Computed values

With GGA-PBEsol, we obtain for VRh2Be (Fm-3m, cubic) a volume of 12.1 A^3/atom.

With r2SCAN+rVV10, we obtain for CuNbO2(CO3) (P21, monoclinic) a volume of 12.5 A^3/atom.

With r2SCAN+rVV10, we obtain for Co2NbN2 (C2/m, monoclinic) a volume of 10.3 A^3/atom.

Calculations on NaMoRe2O6 (P-1, triclinic) (nonmagnetic calculation) with r²SCAN yield a volume of 11.7 A^3/atom.

Calculations on SrInRuO5 (P-1) with r²SCAN yield a volume of 14.7 A^3/atom.

With r²SCAN, we obtain for Ti2Ga2N (Cm) a volume of 13.5 A^3/atom.

Calculations on SrSn2 (R-3m, rhombohedral) with r2SCAN+rVV10 yield a volume of 34.0 A^3/atom.

Calculations on FeZn (P4/mmm) with r²SCAN yield a volume of 12.5 A^3/atom.

Calculations on MgAg2 (Cmcm) (no spin) with r²SCAN yield a volume of 17.6 A^3/atom.

With r²SCAN, we obtain for SrScRhS4 (P21/c, monoclinic) a volume of 19.9 A^3/atom.

With HSE06, we obtain for VSiO3 (R-3, rhombohedral) a volume of 9.1 A^3/atom.

With r²SCAN, we obtain for NiMoN2 (Amm2, orthorhombic) a volume of 9.5 A^3/atom.

Calculations on InTiN2 (P4/nmm, tetragonal) with r²SCAN yield a volume of 15.8 A^3/atom.

Calculations on indium(II) telluride-II (nonmagnetic calculation) with r2SCAN+rVV10 yield a volume of 29.6 A^3/atom. As measured, InTe (Fm-3m) has a volume of 29.22 Å³/atom (diffraction).

With r2SCAN+rVV10, we obtain for BNO4 (Cc, monoclinic) a volume of 11.6 A^3/atom.

Calculations on FeCo3BeB (C2, monoclinic) with r²SCAN yield a volume of 9.1 A^3/atom.

Calculations on Rb6Sr6Lu6Ag2SnTe7O42 (R-3) with r²SCAN yield a volume of 13.7 A^3/atom.

Calculations on Ca3Ag4Si3 (C2/m) with r²SCAN yield a volume of 20.3 A^3/atom.

Calculations on Co3(AsO4)2 (cobaltous arsenate) (R-3m, rhombohedral) with r2SCAN+U yield a volume of 10.8 A^3/atom.

Calculations on Cu5InSe4 (P1, triclinic) with r2SCAN+rVV10 yield a volume of 19.6 A^3/atom.

Calculations on Ag2ScCl7 (P-1, triclinic) with r2SCAN+rVV10 yield a volume of 24.8 A^3/atom.

With r²SCAN, we obtain for Hg2S2O7 (C2, monoclinic) a volume of 20.5 A^3/atom.

Calculations on ScRuMoO6 (Pmmn) with r²SCAN yield a volume of 11.2 A^3/atom.

Calculations on V5S8 (pentavanadium octasulfide) (C2/m, monoclinic) with r²SCAN yield a volume of 17.4 A^3/atom.